According to PET-OMAD-S (machine-learned potential), TiVGe2 in Pmm2 has a volume of 14.7 Å³ per atom.

According to DFT-PBEsol, TaMoSi in Pnma has a volume of 15.1 Å³ per atom.

According to DFT-r2SCAN, Au$_{3}$Pd$_{4}$V in Fmmm ((001)-plane biaxial strain: -3%) has a volume of 15.5 Å³ per atom.

According to rev-vdW-DF2, mercuric sulfide in P3$_{1}$21 has a volume of 21.3 Å³ per atom. Experiment gives it a volume of 23.55 Å³/atom (diffraction).